Zn3Al2S6 (space group R3), In substituting for Zn, 1 in 9 | DFT (PBE) (remark: doubtful: the moment doesn't fit the electron count, so bands are partly filled on this k-mesh) | net spin moment of the cell: 0.875 μB | largest spin moment on one atom: 0.284 μB
Cs4Sn3PbI12 (space group Pm, #6) | PET-OMat-S (machine-learned potential) | transverse speed of sound in a polycrystal: 1.000 km/s | elastic Debye temperature: 91.64 K
ZrTiGe2Si2 (space group F222, #22) | DFT (PBEsol) | lattice constant a: 5.018 Å | lattice constant b: 8.577 Å | lattice constant c: 8.830 Å | density: 5.951 g/cm³ | mean distance to the nearest neighbour: 2.627 Å | shortest distance between two atoms: 2.615 Å
NbTi3C4 (space group Pmmm, #47), substitutional silicon on the carbon site (Si_C) (site 3 of 3), 1 of 16 replaced | DFT (PBEsol) | substitution energy: 3.23 eV
In3GaSe3S (space group P3m1, #156), neutral native gallium interstitial (Ga_i), 32 atoms per supercell, pure elements as reference | PBE+D3(BJ) | defect formation energy: 1.28 eV
WSSe (space group Cm, #8), two-dimensional crystal, number of layers: 1 | PET-OMAD-S+D3(BJ) (machine-learned potential) | cleavage energy: 0.88 J/m²
ZrPt2Se2S4, sheet | MS2 | electron affinity: 4.67 eV
Cd2HgCl6 (space group C2/m) | DFT-LDA | mean electron mass: 0.34 electron masses
GaAl2N3 (space group Cm, #8) | RPBE | calculated widest gap near the Fermi level: 3.200 eV | calculated gap between filled and empty levels: 3.200 eV [expt.: GaAl2N3 (alloy, P63mc): band gap 4.87 eV (film, optical transmittance and reflectance)]
Pb2ZrTiO6 (space group P4mm, #99), substitutional nitrogen on the oxygen site (N_O) (next to 1 Zr), 1 of 18 replaced | DFT (PBEsol) | lattice constant a: 5.591 Å | lattice constant c: 4.361 Å | mean distance from the doped site to its nearest neighbour: 2.081 Å | change in volume per atom: 0.712 %
BiSbTe3 (space group R3m, #160), two-dimensional crystal, 2 ML | DFT-LDA | calculated smallest direct gap: 0.461 eV
TaWMo2Se8 (space group Pmm2, #25), neutral molybdenum-site vacancy (V_Mo) (site 1 of 2), calculated in a cell of 24 atoms | optB88-vdW | density of states within about 0.4 eV of the Fermi level: 0.294 states/eV per atom
Co5Pt (space group P2/m, #10) | DFT (PBEsol) | density of states within about 0.2 eV of the Fermi level: 1.064 states/eV per atom | spin polarisation near the Fermi level: -67.84 % | largest spin moment on one atom: 1.790 μB
alpha-SnS (space group Pnma), (010) surface, 8.1 Å film | DFT (PBEsol) | ionization potential: 5.16 eV [expt.: SnS (Pnma): ionisation energy 4.71 eV (single crystal, 300 K, XPS)]
TaNb2N3 (space group P-6m2) | RPBE | density of states within about 0.4 eV of the Fermi level: 0.103 states/eV per atom
Be2GaTi3 (space group P-3m1), (10-10) surface, 14.6 Å film | DFT (PBEsol) | density of states within about 0.2 eV of the Fermi level: 0.987 states/eV per atom
BaCuP (space group P63/mmc, #194), neutral barium-site vacancy (V_Ba), calculated in a cell of 24 atoms | DFT-LDA | mean outward shift of the defect site's first shell of neighbours: -0.016 Å | largest shift of a host atom: 0.059 Å
Ga2TeSe (space group R3m, #160), two-dimensional crystal, 4 ML | PBEsol+D3 | cleavage energy: 0.35 J/m²
Cd6ZnHg3Se2Te8 (space group C2) | SevenNet-0 (machine-learned potential) | energy of formation: -0.42 eV per atom
CdZnCl4 (space group C2/m, #12) | PET-OMAD-S+D3(BJ) (machine-learned potential) | bulk modulus: 28 GPa
HfTiGeSi3 (100) surface (space group C2, #5), film 6.5 angstroms in thickness | DFT (PBEsol) | mean distance to the nearest neighbour: 2.583 Å | distance between the film's outermost nuclei: 4.389 Å | shortest distance between two atoms: 2.523 Å
Fe2Ni (space group P-3m1, #164) | revPBE | net moment: 1.90 μB per atom
Cd5HgS6 (space group Cm, #8), neutral cadmium-site vacancy (V_Cd) (site 3 of 5), calculated in a cell of 24 atoms | DFT-LDA (remark: doubtful) | net spin moment of the cell: 0.315 μB | largest spin moment on one atom: 0.090 μB
ZrTe2 (space group P-3m1), neutral Zr vacancy, 27-atom cell, Te-rich | SevenNet-0 (machine-learned potential) (remark: doubtful: it includes the strain energy of another functional's geometry) | defect formation energy: 0.79 eV